Computed values

r²SCAN + SOC run on Cu2Al2TeS3 (C2) finished: electrical conductivity per relaxation time σ/τ of the undoped material at 900 K = 0.00034 ×10¹⁸ per Ω m s
r²SCAN run on Zn2SnSiP4 (I-4, tetragonal) finished: C11 = 128 GPa, C12 = 57.4 GPa, C13 = 61.0 GPa, C33 = 128 GPa, C44 = 65.1 GPa, C66 = 63.3 GPa
r²SCAN + SOC run on BaNb2V2O11 (R-3m, rhombohedral), positive charge carriers (holes) finished: 300 K Seebeck coefficient when doped to 1e+18 carriers per cubic centimeter = 613 uV/K, 300 K Seebeck coefficient when doped to 1e+19 carriers per cubic centimeter = 415 uV/K, 300 K Seebeck coefficient when doped to 1e+20 carriers per cubic centimeter = 221 uV/K, 300 K Seebeck coefficient when doped to 1e+21 carriers per cubic centimeter = 108 uV/K
r²SCAN+rVV10 run on CsFe2S3 (Cmcm, orthorhombic) finished: avg. on-site spring constant k of Cs = 29 N/m, avg. on-site spring constant k of Fe = 191 N/m, avg. on-site spring constant k of S = 131 N/m
r²SCAN run on Ba3Cu2O4F2 (I4/mmm, tetragonal), at T = 300 K finished: median group speed of heat-carrying modes in the direction of best heat conduction = 1.9 km s⁻¹, median phonon scattering time for heat-carrying modes in the direction of best heat conduction = 3.7 ps
r²SCAN run on BaZn3 (Pmmn, orthorhombic) finished: total e–ph coupling constant = 0.74, relative contribution of the three lowest phonon branches to λ = 30 %, superconducting critical temperature T_c = 2.8 K, anisotropic superconducting transition temperature = 3.0 K, T_c^McMillan = 3.1 K, Tc (Allen-Dynes) = 3.2 K
r²SCAN run on Hf5ZnSb3 (P63/mcm, hexagonal) finished: temperature coefficient of resistance (TCR) at 300 K = 0.35 % per K, electrical resistivity at 77 K = 9.5 μΩ·cm, resistivity of a 8 nm nanowire along the most favorable of the three axes at 300 K = 61 μΩ·cm, 300 K current-weighted mean free path of conduction electrons = 5.7 nm, τ_Drude (300 K) = 13 fs, electronic part of the thermal conductivity at 300 K derived from the electrical resistivity via the W–F law = 15 W/m·K
r²SCAN + SOC run on SrCuScSeS2 (Cmcm) (remark: The undoped crystal's own electrons and holes change the coefficient by 10 μV/K or more up to 10¹⁸ per cm³ at 900 K, and the second set's often at heavier doping and lower temperature too. Those values hang on the gap, and on giving electrons and holes the same relaxation time. r2SCAN usually makes a gap too narrow. HSE06 gives these bands a gap of 1.68 eV) finished: conductivity-to-relaxation-time ratio (undoped, a direction, 600 K) = 0.00044 ×10¹⁸ per Ω m s, conductivity-to-relaxation-time ratio (undoped, a direction, 900 K) = 0.024 ×10¹⁸ per Ω m s, σ_b/τ (undoped, 600 K) = 7e-05 ×10¹⁸ per Ω m s, σ_b/τ (undoped, 900 K) = 0.0033 ×10¹⁸ per Ω m s, c-axis electrical conductivity per relaxation time σ/τ of the undoped material at 600 K = 0.00019 ×10¹⁸ per Ω m s, c-axis electrical conductivity per relaxation time σ/τ of the undoped material at 900 K = 0.011 ×10¹⁸ per Ω m s
r²SCAN+U and HSE06 run on Na2UO2(BO3) (Cmcm, orthorhombic) finished: static dielectric constant ε_0 = 12.7
r²SCAN+rVV10 run on Ga7Te10 (R32) finished: V/N = 31.4 Å³/atom [measured: volume 31.10 Å³/atom (diffraction)]
r²SCAN run on Ag3AuTe2 (I4132, cubic) finished: position of the strongest infrared absorption band = 83 cm⁻¹, I_IR of the strongest band = 316 km/mol, total intensity of the IR-active modes = 527 km/mol, highest LO frequency of the IR-active modes = 180 cm⁻¹
r²SCAN+rVV10 run on Ga2Te3 (digallium tritelluride) (Cc, monoclinic), at T = 300 K finished: κ_L = 3.2 W/m·K, isotope-pure lattice thermal conductivity (LTC) = 3.3 W/m·K, lattice contribution to the thermal conductivity with 100 nm grains = 2.0 W/m·K, lattice thermal diffusivity (D_lat) = 2.5 mm²/s, isochoric volumetric heat capacity = 1.28 MJ/(m³ K), heat-capacity-weighted mean anharmonic linewidth relative to frequency (%) = 1.1 [measured: Ga2Te3 (F-43m): thermal conductivity 0.5 W/(m K) (lowest value, nearly temperature independent)]